HSE06@PBE gives CdZnW2O8 (No. 3) (uniaxially strained by +2% along [010]) a calculated lowest direct bandgap of 4.760 eV.
GW (G₀W₀@PBE) gives thortveitite-type Cd2V2O7 ((001) in-plane biaxial strain of -3.6%) a calculated lowest direct bandgap of 4.270 eV.
HSE06@PBE predicts that SnO2 (No. 180) has a calculated lowest direct bandgap of 3.709 eV. In the lab, SnO2 (P42/mnm) shows a band gap of 3.59 eV.
HSE06@PBE predicts that a 2D slab of In3Ga5Se8 (-2% equibiaxial in-plane strain) has a calculated lowest direct bandgap of 3.085 eV.
PBE+D3(BJ) predicts that Al3P2As (No. 156) (uniaxially strained by -1% along [0001]) has a calculated lowest direct bandgap of 2.421 eV.
PBEsol0 predicts that InAlN2 (No. 156) has a calculated lowest direct bandgap of 2.724 eV. In experiments on Al0.5In0.5N (alloy, wurtzite, P63mc), the optical gap is 2.56 eV (film, sputtered on sapphire, degenerate n-type 10^20-10^21 cm-3, Burstein-Moss shifted).
GGA-PBE predicts that Ge2SiN4 (No. 122) (uniaxially strained by -1.5% along [100]) has a calculated lowest direct bandgap of 2.512 eV.
HSE06@PBE predicts that Sn2GeSi7 (Cm) (+1% biaxial strain in the (010) plane) has a calculated lowest direct bandgap of 1.101 eV.
GGA-PBEsol predicts that Ba2SrZr3O9 (No. 38) (constrained to the Ba2SrTi3O9 lattice) has a calculated lowest direct bandgap of 3.350 eV.
GGA-PBEsol gives TiZrO4 (No. 65) a calculated lowest direct bandgap of 2.252 eV. When TiZrO4 (alloy, Pbcn) is measured, the band gap is 3.65 eV (diffuse reflectance at room temperature).
GW (G₀W₀@PBEsol) predicts that SbBr3 (No. 12) (uniaxially strained by -2.4% along [100]) has a calculated lowest direct bandgap of 3.194 eV.
HSE06@PBE predicts that zinc-blende BeS has a calculated lowest direct bandgap of 6.835 eV.
HSE06@PBE predicts that Lu2TaNbO8 (No. 5) has a calculated lowest direct bandgap of 5.838 eV.
BLYP gives SiGe5N8 (Pm) (+3% biaxial strain in the (001) plane) a calculated lowest direct bandgap of 2.214 eV.
TASK predicts that CaZnAsI (No. 25) has a calculated lowest direct bandgap of 2.934 eV.
DFT-LDA gives Pb2SSe (R-3m) (remark: doubtful: the gap is so narrow that the bands may be crossed or inverted) a calculated lowest direct bandgap of 0.029 eV. In the lab, PbS0.5Se0.5 (alloy, Fm-3m) shows a band gap of 0.33 eV (300 K).
HSE06@PBE gives MgCd2ZnSe4 (No. 82) (biaxially strained by +2.4% in the (001) plane, cell otherwise fixed) a calculated lowest direct bandgap of 1.736 eV.
PBE0@PBE predicts that BiInO3 (R32) has a calculated lowest direct bandgap of 3.523 eV.
GGA-PBEsol predicts that Sc2Y2AlN5 (R3m) (+2.25% biaxial strain in the (0001) plane, other dimensions held) (remark: doubtful: the gap is so narrow that the bands may be crossed or inverted) has a calculated lowest direct bandgap of 1.073 eV.
PBE+D3(BJ) gives a 2D slab of CdHgBr4 a calculated lowest direct bandgap of 2.142 eV.
HSE06@PBE gives CsRbAl2BrCl5 (No. 44) a calculated lowest direct bandgap of 2.828 eV.
PBE+D3(BJ) gives InGa5Al2Se8 (No. 156) a calculated lowest direct bandgap of 0.907 eV.
PBE0@PBE gives SiGe (No. 51) a calculated lowest direct bandgap of 1.779 eV.
GGA-PBE gives ZnS (P3m1) (+2.25% shear strain between [1-100] and [11-20]) a calculated lowest direct bandgap of 1.973 eV. Experimentally, unstrained ZnS (β, F-43m) has a band gap of 3.6 eV (0 K).
GW (G₀W₀@PBE) predicts that hexagonal Y2O3 (No. 164) has a calculated lowest direct bandgap of 6.018 eV. Measurements on Y2O3 (Ia-3) find a band gap of 5.6 eV (approximate).
GW (G₀W₀@LDA) predicts that CdI2-type SnSe2 has a calculated lowest direct bandgap of 1.200 eV. When it is measured, the smallest direct gap is 1.97 eV (CdI2 type, single crystal, 77 K, allowed direct transitions, optical absorption edge).
DFT-LDA predicts that Ga3B3N5P (P-6m2) (on the lattice of Al3B3N5P) (remark: doubtful: the gap is so narrow that the bands may be crossed or inverted) has a calculated lowest direct bandgap of 0.175 eV.
HSE gives MgSrO4 (No. 97) a calculated lowest direct bandgap of 4.763 eV.
GFN1-xTB (tight binding) gives ZrGeSi4N8 (No. 6) ((001) in-plane biaxial strain of -3.6%) a calculated lowest direct bandgap of 1.842 eV.
LAK gives CsSnF3 (No. 221) a calculated lowest direct bandgap of 1.897 eV.
HSE06@PBE gives GaAl2Sb3 (Imm2) a calculated lowest direct bandgap of 1.595 eV.
GGA-PBE gives orthorhombic WSnO4 a calculated lowest direct bandgap of 1.239 eV. As measured, WSnO4 (β, cubic, P213) has a band gap of 2.6 eV.